rock-salt CdSe, +2.4% biaxial strain in the (110) plane by r2SCAN meta-GGA → cell volume per atom 23.6 Å^3/atom; vs experiment: unstrained CdSe (P63mc): volume = 28.05 Å³/atom (diffraction)
IrB (Cmcm) by HSEsol → cell volume per atom 11.0 Å^3/atom
Mg2C3 (C2/m) by optPBE-vdW → cell volume per atom 11.0 Å^3/atom
Hg3ZnSe4 (I-42m) by r2SCAN meta-GGA → cell volume per atom 27.6 Å^3/atom
Sr4GeTeI2 (P2/m) by r²SCAN-L → cell volume per atom 38.4 Å^3/atom
CaMg3Bi2N6 (P1) by DFT (PBEsol) → cell volume per atom 15.3 Å^3/atom
SrGe4O9 (C2) by vdW-DF3-opt1 → cell volume per atom 12.5 Å^3/atom; vs experiment: SrGe4O9 (P321): volume = 12.60 Å³/atom (293 K, diffraction)
PrMn2Si2 (I4/mmm) by MACE-MPA-0 (machine-learned potential) → cell volume per atom 17.0 Å^3/atom; vs experiment: volume = 17.04 Å³/atom (diffraction)
In2Ga2Al3N7 (R3m) by r2SCAN meta-GGA → cell volume per atom 12.1 Å^3/atom
Li2O (P42/mnm) by DFT (PBEsol) → cell volume per atom 9.4 Å^3/atom; vs experiment: Li2O (Fm-3m): volume = 8.23 Å³/atom (diffraction)
AlB2-type ZrB2 (P6/mmm), -1% biaxial strain in the (10-10) plane by DFT-LDA → cell volume per atom 9.7 Å^3/atom; vs experiment: unstrained ZrB2 (P6/mmm): volume = 10.18 Å³/atom (diffraction)
NbWMo4 (P-1) by r2SCAN meta-GGA → cell volume per atom 16.0 Å^3/atom